{"formula": "orthorhombic Ruddlesden–Popper La-4310", "sg": "Cmce", "xc": "r2SCAN+U", "magnetic moment [Bohr magnetons per atom]": 0.24}
{"formula": "C14 TiCr2", "sg": "P63/mmc", "xc": "r2SCAN+D4", "magnetic moment [Bohr magnetons per atom]": 0.00}
{"formula": "Heusler Co2FeGe", "xc": "MS2", "magnetic moment [Bohr magnetons per atom]": 1.49, "experiment": "saturation moment per atom = 1.39 μB (at 4.2 or 5 K)"}
{"formula": "lutetium iron oxide LuFe2O4", "sg": "R-3m", "xc": "MS2", "remark": "in its own antiferromagnetic order", "magnetic moment [Bohr magnetons per atom]": 0.00, "experiment": "saturation moment per atom = 0.4143 μB (charge-ordered layered rhombohedral-derived, magnetisation)"}
{"formula": "EuZnGeS4", "sg": "Fddd", "xc": "PBE", "remark": "in its own antiferromagnetic order", "magnetic moment [Bohr magnetons per atom]": 0.00}
{"formula": "C15 GdPt2", "xc": "PBEsol", "remark": "in its own antiferromagnetic order", "magnetic moment [Bohr magnetons per atom]": 0.00, "experiment": "saturation moment per atom = 2.26 μB"}
{"formula": "1T-chromium ditelluride", "xc": "revTPSS", "magnetic moment [Bohr magnetons per atom]": 0.83, "experiment": "saturation moment per atom = 0.5667 μB"}
{"formula": "BaHo2CuO5", "sg": "Pnma", "xc": "RPBE", "remark": "in its own antiferromagnetic order; 4f moments left out", "magnetic moment [Bohr magnetons per atom]": 0.00}
{"formula": "T1-pentamolybdenum trisilicide", "xc": "RPBE", "magnetic moment [Bohr magnetons per atom]": 0.00}
{"formula": "Fe2B2O5", "sg": "P-1", "xc": "optB88-vdW", "remark": "in its own antiferromagnetic order", "magnetic moment [Bohr magnetons per atom]": 0.00}
{"formula": "tetragonal dimanganese boride", "xc": "PBE+D3", "remark": "in its own antiferromagnetic order", "magnetic moment [Bohr magnetons per atom]": 0.00}
{"formula": "Fe2CoGa intermetallic", "sg": "F-43m", "xc": "RPBE", "magnetic moment [Bohr magnetons per atom]": 1.42, "experiment": "Fe2CoGa (L2_1, Fm-3m): saturation moment per atom = 1.27 μB"}
{"formula": "tetragonal KO2", "sg": "I4/mmm", "xc": "r2SCAN+D4", "magnetic moment [Bohr magnetons per atom]": 0.33}
{"formula": "pyrite-type manganese ditelluride", "xc": "r2SCAN+D4", "remark": "in its own antiferromagnetic order", "magnetic moment [Bohr magnetons per atom]": 0.00}
{"formula": "iron(III) selenite (Fe2(SeO3)3)", "sg": "P6_3/m", "xc": "revPBE+D3", "remark": "D3 may have made this false; in its own antiferromagnetic order", "magnetic moment [Bohr magnetons per atom]": 0.00}
{"formula": "B19 TiPt", "sg": "Pmma", "xc": "r2SCAN+D4", "remark": "in its own antiferromagnetic order", "magnetic moment [Bohr magnetons per atom]": 0.00}
{"formula": "cattierite (cobalt disulphide)", "xc": "HSE06", "magnetic moment [Bohr magnetons per atom]": 0.33, "experiment": "saturation moment per atom = 0.3 μB (pyrite)"}
{"formula": "alpha-MnAs", "sg": "P63/mmc", "xc": "rVV10", "magnetic moment [Bohr magnetons per atom]": 1.43, "experiment": "saturation moment per atom = 1.7 μB (hexagonal NiAs-type, single crystal, 0 K, magnetization)"}
{"formula": "titanium(II) bromide (TiBr2)", "sg": "P-3m1", "xc": "PBE0", "remark": "in its own antiferromagnetic order", "magnetic moment [Bohr magnetons per atom]": 0.00}
{"formula": "hexagonal diiron phosphide", "xc": "optB88-vdW", "magnetic moment [Bohr magnetons per atom]": 0.98, "experiment": "saturation moment per atom = 0.98 μB (hexagonal)"}
{"formula": "C15 LuFe2", "sg": "Fd-3m", "xc": "r2SCAN+D4", "magnetic moment [Bohr magnetons per atom]": 1.24, "experiment": "saturation moment per atom = 0.99 μB (4.2 K, saturation magnetization)"}
{"formula": "scacchite (manganese dichloride)", "xc": "RPBE", "remark": "in its own antiferromagnetic order", "magnetic moment [Bohr magnetons per atom]": 0.00}
{"formula": "zircon-type ytterbium vanadate", "xc": "BEEF-vdW", "magnetic moment [Bohr magnetons per atom]": 0.17}
{"formula": "Magnéli phase tetratitanium heptaoxide", "xc": "BEEF-vdW", "remark": "in its own antiferromagnetic order", "magnetic moment [Bohr magnetons per atom]": 0.00}